Simulation summary

compound, symmetry, system, experiment, method, remark, result
Y8GaSe4S3, R-3m, "Cl substituting for Se (site 2 of 2), 1 in 8", -, r2SCAN meta-GGA, -, electronic density of states near the Fermi level (within about 0.4 eV) 0.350 states/eV per atom
La2Pd2ZnSn, Pmc21, -, -, r2SCAN+SOC, -, electronic density of states near the Fermi level (within about 0.4 eV) 0.587 states/eV per atom
AgCa₂O₆Te, "P1, No. 1", "substitutional fluorine on the oxygen site (F_{O}) (site 4 of 6), 1/18 substitution", -, HSE03, doubtful: the cell isn't fully relaxed, electronic density of states near the Fermi level (within about 0.4 eV) 0.090 states/eV per atom
Al₆Cu₃Rh, "P3m1, No. 156", "substitutional indium on the aluminum site (In_{Al}) (site 1 of 6), 1/18 substitution", -, DFT-LDA, -, electronic density of states near the Fermi level (within about 0.4 eV) 0.201 states/eV per atom
CrGeO₄, "I4₁md, No. 109", "neutral vacant oxygen site (Va_{O}) (next to 2 Cr and 1 Ge), 36-atom supercell", -, DFT (PBEsol), -, electronic density of states near the Fermi level (within about 0.4 eV) 0.243 states/eV per atom; spin polarization around the Fermi energy 98.60 %; M_tot per cell 14 μB; largest atomic spin magnetic moment 1.990 μB
CaGa₂Ni₂, "Fmmm, No. 69", -, -, DFT (PBEsol), -, electronic density of states near the Fermi level (within about 0.4 eV) 0.591 states/eV per atom
Ba3FeTa2O9, P-3m1, -, -, BEEF-vdW, -, electronic density of states near the Fermi level (within about 0.4 eV) 0.203 states/eV per atom; spin polarization around the Fermi energy -100 %; largest atomic spin magnetic moment 3.632 μB
MnNi₂Pd, "P4/mmm, No. 123", "neutral vacant nickel site (Va_{Ni}), 32-atom supercell", -, DFT (PBEsol), -, electronic density of states near the Fermi level (within about 0.4 eV) 1.186 states/eV per atom; spin polarization around the Fermi energy 8.21 %; M_tot per cell 37.47 μB; largest atomic spin magnetic moment 3.468 μB
Hf₂Rh₄ScZn, "R-3m, No. 166", "substitutional mercury on the zinc site (Hg_{Zn}), 1/4 substitution", -, r2SCAN+D3(BJ)-ATM, -, electronic density of states near the Fermi level (within about 0.4 eV) 0.522 states/eV per atom
Y2Rh3Cu, R-3m, "Au substituting for Cu, 25% Au", -, DFT-LDA, -, electronic density of states near the Fermi level (within about 0.4 eV) 0.762 states/eV per atom
nickel diphosphide, "Pnnm, No. 58", "substitutional cobalt on the nickel site (Co_{Ni}), 1/8 substitution", -, HISS, -, electronic density of states near the Fermi level (within about 0.4 eV) 0.093 states/eV per atom
AgAl₈CuRh₂, "P-1, No. 2", -, -, DFT (PBEsol), doubtful, electronic density of states near the Fermi level (within about 0.4 eV) 0.267 states/eV per atom
ordered HfS₀.₂₅Se₁.₅Te₀.₂₅, "P3m1, No. 156", "substitutional arsenic on the selenium site (As_{Se}) (site 6 of 6), 1/24 substitution", -, r2SCAN+D3(BJ), -, electronic density of states near the Fermi level (within about 0.4 eV) 0.126 states/eV per atom
Ru6CuRhAl16, C2/m, -, -, optB86b-vdW, -, electronic density of states near the Fermi level (within about 0.4 eV) 0.253 states/eV per atom
Fe4Pt, I4/m, "Co substituting for Pt, 1 in 5", -, r2SCAN+rVV10, -, electronic density of states near the Fermi level (within about 0.4 eV) 0.493 states/eV per atom; spin polarization around the Fermi energy -46.74 %; M_tot per cell 60.6 μB; largest atomic spin magnetic moment 2.979 μB
AuMg₂Sn, "P4/mmm, No. 123", -, -, DFT (PBEsol), -, electronic density of states near the Fermi level (within about 0.4 eV) 0.333 states/eV per atom
CuLi₂NiO₄, "P2/m, No. 10", "neutral lithium interstitial (Liᵢ), 32-atom supercell", -, r2SCAN meta-GGA, -, electronic density of states near the Fermi level (within about 0.4 eV) 0.230 states/eV per atom
Ag₂AlPd₃, "C2/m, No. 12", "neutral vacant silver site (Va_{Ag}) (site 3 of 3), 36-atom supercell", -, TM, -, electronic density of states near the Fermi level (within about 0.4 eV) 0.278 states/eV per atom
RuTi₅, "P6₃/mmc, No. 194", -, -, r2SCAN+SOC, -, electronic density of states near the Fermi level (within about 0.4 eV) 1.323 states/eV per atom
β-molybdenum digermanide, "I4/mmm, No. 139", "substitutional cadmium on the molybdenum site (Cd_{Mo}), 1/9 substitution", -, DFT-LDA, -, electronic density of states near the Fermi level (within about 0.4 eV) 0.283 states/eV per atom
Cu₅O₈, "F-43m, No. 216", -, -, DFT (PBEsol), -, electronic density of states near the Fermi level (within about 0.4 eV) 0.759 states/eV per atom; spin polarization around the Fermi energy 45.26 %; isotropic shear modulus μ (Hill approximation) 34.57 GPa; E_VRH 94.96 GPa; stiffness matrix element C11 148.9 GPa; stiffness matrix element C12 113.3 GPa
epsilon-tricobalt nitride, -, "substitutional manganese on the cobalt site (Mn_{Co}), 1/18 substitution", -, DFT (PBEsol), -, electronic density of states near the Fermi level (within about 0.4 eV) 1.226 states/eV per atom; spin polarization around the Fermi energy -38.09 %; M_tot per cell 15.88 μB; largest atomic spin magnetic moment 2.027 μB
Ga₇Ni₃, "Im-3m, No. 229", "substitutional platinum on the nickel site (Pt_{Ni}), 1/12 substitution", -, r2SCAN+rVV10, -, electronic density of states near the Fermi level (within about 0.4 eV) 0.242 states/eV per atom
AgAuPt₂Sc₄, "R-3m, No. 166", "neutral vacant platinum site (Va_{Pt}), 32-atom supercell", -, r2SCAN meta-GGA, -, electronic density of states near the Fermi level (within about 0.4 eV) 0.691 states/eV per atom
AlB2, P6/mmm, "Si substituting for Al, 1 in 8", -, DFT (PBEsol), -, electronic density of states near the Fermi level (within about 0.4 eV) 0.129 states/eV per atom
Ba₃Cu₄Sb₄, "C2/m, No. 12", -, -, HSE06 hybrid DFT, -, electronic density of states near the Fermi level (within about 0.4 eV) 0.139 states/eV per atom
C₈Ta₅Zr₃, "C2/m, No. 12", "neutral tantalum-on-zirconium antisite (Ta_{Zr}) (site 2 of 2), 48-atom supercell", -, optPBE-vdW, -, electronic density of states near the Fermi level (within about 0.4 eV) 0.288 states/eV per atom
ordered SnS₀.₇₅Se₀.₅Te₀.₇₅, "P3m1, No. 156", "neutral vacant tin site (Va_{Sn}) (site 2 of 4), 36-atom supercell", -, r2SCAN meta-GGA, -, electronic density of states near the Fermi level (within about 0.4 eV) 0.165 states/eV per atom
CoFe₃, "C2/m, No. 12", -, -, HSE06 hybrid DFT, -, electronic density of states near the Fermi level (within about 0.4 eV) 0.297 states/eV per atom; spin polarization around the Fermi energy -35.37 %; largest atomic spin magnetic moment 3.047 μB
double perovskite Ba₂CoO₆W, -, -, "ordered moment 2 μB (for Co, at 2 K, by neutron diffraction, on a powder)", SCAN, -, electronic density of states near the Fermi level (within about 0.4 eV) 0.333 states/eV per atom; spin polarization around the Fermi energy -99.81 %; largest atomic spin magnetic moment 2.644 μB
Ge₂LaNiRu, "I-4m2, No. 119", -, -, vdW-DF2, -, electronic density of states near the Fermi level (within about 0.4 eV) 0.675 states/eV per atom
AgAlCo₂Cu₄, "Pmm2, No. 25", -, -, DFT (PBEsol), -, electronic density of states near the Fermi level (within about 0.4 eV) 0.800 states/eV per atom; largest atomic spin magnetic moment 1.379 μB